[DFT (r2SCAN)] CsAg (R-3m): formation enthalpy = 0.03 eV/atom
[r2SCAN+rVV10] BiAlSe3(010) surface (Ama2): specific surface energy = 0.10 J/m2
[the study of a defect (r2SCAN, against HSE06's band edges)] c-boron nitride, Ni_B: formation energy of the defect with the Fermi level at mid-gap, under growth conditions that favour it = 5.40 eV
[DFT (PBEsol)] spinel CuTi2S4: average volume per atom = 17.2 Å³/atom; vs measured: volume 17.89 Å³/atom (293 K, diffraction)
[DFT (r2SCAN)] calcium pyrovanadate (C2/m): STH binding energy = 0.69 eV, separation between the STH level and the top of the valence band = 1.87 eV, STH level depth on oxygen = 1.87 eV
[r2SCAN+rVV10] wurtzite zinc oxide: net magnetic moment μ = 0.00 μB/atom; vs measured: ZnO (P63mc): saturation moment per atom 0.0045 μB (298 K, defect-induced, 480 nm sputtered oxygen-tuned film; thicker films diamagnetic, SQUID magnetometry)
[DFT (r2SCAN)] Ti3Co2Ga3 (P4/mmm): net magnetic moment μ = 0.00 μB/atom
[DFT (r2SCAN)] HfZrCu2Ga2 (P-6m2): shear modulus μ = 89 GPa, E = 220 GPa
[DFT (r2SCAN)] Ca26NiO27 (Fm-3m): average volume per atom = 13.6 Å³/atom
[DFT (r2SCAN)] chalcopyrite In0.5Ga0.5P: incompressibility = 77 GPa
[DFT (r2SCAN)] MgCdSn2As4 (I-4), (110) surface: specific surface energy = 0.62 J/m2
[HSE06 with spin-orbit coupling where it matters, at 300 K] gamma-calcium orthogermanate: HSE06 electron DOS mass = 0.46 m_0
[vdW-DF3-opt2] Sn2Te3 (R-3m): net magnetic moment μ = 0.00 μB/atom
[r2SCAN+rVV10] orthorhombic molybdenum monoboride(010) surface: workfunction = 4.68 eV
[DFT (r2SCAN)] fcc cobalt: ρ = 9.04 g/cm3, E_compound − E_competing phases = 9 meV/atom, atomisation energy per atom = 4.70 eV/atom, total DOS at the Fermi energy = 0.61 per eV per atom; vs measured: density 8.8 g/cm³ (fcc, 298 K), cohesive energy 440 kJ/mol (fcc, heat of atomization at 298 K)
[DFT (r2SCAN)] Ag16CuCd8Si7O32 (P1): ρ = 6.53 g/cm3, E_compound − E_competing phases = 80 meV/atom, atomisation energy per atom = 4.18 eV/atom
[r2SCAN with the RPA's correction] LiMgPd2 (Fm-3m), neutral Vac_Pd: Pd vacancy formation energy with RPA correction = 1.55 eV
[G0W0 with spin-orbit coupling] NbVO5 (Pnma): computed VBM–CBM gap = 3.50 eV
[r2SCAN+rVV10] Ba3Bi5 (Fdd2): average volume per atom = 38.7 Å³/atom
[hybrid DFT (HSE06)] Na2Sn2Se3 (P21/c): computed E_g^dir = 1.94 eV, bandgap calculated with spin–orbit coupling (SOC) = 1.55 eV
[HSE06 with spin-orbit coupling where it matters, averaged at 300 K, over all directions] GaAl2P3 (Cc): average effective mass of holes with the HSE06 hybrid functional = 0.61 m_0
[HSEsol] beta-mercury sulfide: formation enthalpy = -0.27 eV/atom; vs measured: formation enthalpy -54 kJ/mol, or -0.28 eV/atom (β, cubic)
[DFT (r2SCAN)] BaSr7Mn4Ge8O4S24 (Cm): average volume per atom = 23.9 Å³/atom
[DFT (r2SCAN)] CoTe7S7O29(SO3) (P1) (remark: the magnetic order is undecided): maximum local moment m_max = 2.83 μB, magnetization = 0.05 T, E(lowest non-FM order) − E(FM) = 0.0 meV per magnetic atom